Calculated properties

## Y$_3$ZrO (Pm$\bar{3}$m, #221), $\mathrm{Y_{i}}^{×}$ defect, supercell of 40 atoms
r2SCAN results
average DOS within approximately ±0.4 eV of the Fermi level: 0.995 states/eV per atom

## ZnSb$_2$ (P4$_3$2$_1$2, #96), $\mathrm{Cd_{Zn}}$ defect, substitution level 1/8
r2SCAN results
substitution energy: 0.12 eV

## ScMnGe(001) slab (I4/mmm, #139), t$_{film}$ = 13.4 Å
HSE06 results
theoretical band-gap energy: 0.00 eV

## Pd$_3$AuSn(001) slab (C2/c, #15), t$_{film}$ = 9.2 Å
vdW-DF-cx results
remark: doubtful: it includes the strain energy of another functional's geometry
surface energy: 1.46 J/m²

## enargite-type copper thiophosphate, $\mathrm{Al_{P}}$ defect, substitution level 1/4
r2SCAN results
lattice parameter along the a axis: 7.236 Å
lattice parameter b: 6.303 Å
cell length c: 6.078 Å
avg. dopant–NN distance (4 neighbors): 2.237 Å
atomic volume change ΔΩ/Ω$_0$: 1.268 %

## chalcopyrite silver indium telluride, $\mathrm{Zn_{In}}$ defect, substitution level 1/8
SCAN+rVV10 results
remark: doubtful: it includes the strain energy of another functional's geometry
substitution energy: 0.36 eV

## Ag$_2$Al(100) slab (C2/c, #15), t$_{film}$ = 14.2 Å
LDA results
average DOS within approximately ±0.2 eV of the Fermi level: 0.300 states/eV per atom

## Ga$_2$Al$_2$N$_3$P (Cmm2, #35), $\mathrm{Al_{Ga}}^{×}$ defect, 32-atom supercell, elemental reference states
PBEsol results
E$_{form}$: -1.24 eV

## IrNiSi4 (R-3m), Ge substituting for Si (4-fold site), 1 in 16
LDA results
average DOS within approximately ±0.4 eV of the Fermi level: 0.262 states/eV per atom

## AgCu$_2$I$_4$ (I$\bar{4}$, #82)
LDA results
average DOS within approximately ±0.4 eV of the Fermi level: 0.763 states/eV per atom

## HfTi3VN5 (Cm), neutral Ti vacancy (site 3 of 3), 30-atom cell
PBEsol results
average DOS within approximately ±0.4 eV of the Fermi level: 0.393 states/eV per atom
spin polarisation near the Fermi level: 4.05 %
net spin magnetic moment per cell: 0.708 μ_B
largest single-site spin moment (m$_{max}$): 0.311 μ_B

## Zn3Se2Te (Imm2), As substituting for Se, 1 in 10
r2SCAN results
lattice parameter along the a axis: 4.096 Å
lattice parameter b: 12.33 Å
cell length c: 5.825 Å
avg. dopant–NN distance (4 neighbors): 2.392 Å
atomic volume change ΔΩ/Ω$_0$: -0.278 %

## SbSe2, neutral Sb vacancy in a sheet, 48-atom cell, Se-rich
MS0 results
remark: doubtful: it includes the strain energy of another functional's geometry
E$_{form}$: 1.35 eV

## Sr$_2$Bi$_2$O$_7$ (Imma, #74)
BLYP results
theoretical max. energy gap near E$_F$: 0.285 eV
theoretical energy gap between occupied and unoccupied states: 0.285 eV

## SnO (Pca21), Sb substituting for Sn, 1 in 16
r2SCAN+rVV10 results
lattice parameter along the a axis: 5.327 Å
lattice parameter b: 5.577 Å
cell length c: 5.058 Å
avg. dopant–NN distance (3 neighbors): 2.035 Å
atomic volume change ΔΩ/Ω$_0$: -1.257 %

## Sc$_2$PdAg(110) slab (P4/mmm, #123), t$_{film}$ = 11.7 Å
vdW-DF3-opt2 results
remark: doubtful: it includes the strain energy of another functional's geometry
surface energy: 1.33 J/m²

## Cs$_2$PtH$_4$ (P4$_2$/mnm, #136), $\mathrm{Pt_{i}}^{×}$ defect, 28-atom supercell, elemental reference states
HSE06 results
remark: doubtful: it includes the strain energy of another functional's geometry
E$_{form}$: 1.08 eV

## In$_4$N$_2$PAs (Pmm2, #25)
HSE06 results
theoretical energy gap between occupied and unoccupied states: 0.000 eV

## MnAgZn (P4/nmm, #129)
PET-OMat-S (machine-learned potential) results
wavenumber of the lowest-lying optical phonon at the Brillouin zone centre (negative if imaginary): 77.19 cm-1

## Nb$_4$SnC$_2$S(11$\bar{2}$0) slab (P$\bar{6}$m2, #187), t$_{film}$ = 6.5 Å
PBEsol results
surface energy: 2.30 J/m²

## L12 CrPt$_3$, $\mathrm{Ir_{Cr}}$ defect, substitution level 1/8
PBEsol results
remark: doubtful
substitution energy: 1.71 eV

## NiCu3Al2 (P3m1)
PBEsol results
lattice parameter along the a axis: 2.657 Å
cell length c: 24.32 Å

## Pt$_4$S$_3$Se$_3$Te$_2$ (P1, #1), $\mathrm{Bi_{Te}}$ defect (site 1 of 2), substitution level 1/4
SevenNet-l3i5 (machine-learned potential) results
remark: doubtful: it includes the strain energy of another functional's geometry
substitution energy: 0.21 eV

## Zr$_2$CoNiSb$_2$(110) slab (I$\bar{4}$2d, #122), t$_{film}$ = 4.3 Å
PBEsol results
surface energy: 1.63 J/m²

## 6H-barium ruthenate
r2SCAN results
lattice parameter along the a axis: 5.720 Å
cell length c: 14.01 Å
expt.: a = 5.716, c = 14.057 Å (6-layer polytype, synchrotron X-ray powder diffraction)

## Mg$_5$Zn(11$\bar{2}$0) slab (P$\bar{6}$m2, #187), t$_{film}$ = 7.8 Å
r2SCAN results
average nearest-neighbour interatomic distance: 2.909 Å
slab thickness between the outermost nuclei: 6.277 Å
min. internuclear distance: 2.575 Å

## Hf$_3$Zr$_2$C$_5$ (I4/mmm, #139), $\mathrm{H_{i}}^{×}$ defect, supercell of 50 atoms
SG4 results
average DOS within approximately ±0.4 eV of the Fermi level: 0.154 states/eV per atom

## Y6Al2C, (111) film, about 11 Å thick (on the ordered crystal's own axes), with Ga for the outermost Al
r2SCAN results
average DOS within approximately ±0.2 eV of the Fermi level: 0.630 states/eV per atom

## KTlI$_2$(11$\bar{2}$0) slab (R$\bar{3}$m, #166), t$_{film}$ = 7.4 Å
HSE06 results
surface energy: 0.16 J/m²

## MgZn$_3$O$_4$(100) slab (C2/m, #12), t$_{film}$ = 11.0 Å
HSE06 results
E$_{vac}$ − E$_{CBM}$: 3.50 eV

## NiAlP, (110) film, about 12 Å thick (on the ordered crystal's own axes)
r2SCAN results
average DOS within approximately ±0.2 eV of the Fermi level: 0.179 states/eV per atom

## Al3As2Sb (P63mc), (10-10) surface, 3.6 Å film
WC results
theoretical smallest valence-to-conduction band gap at the same k-point: 1.737 eV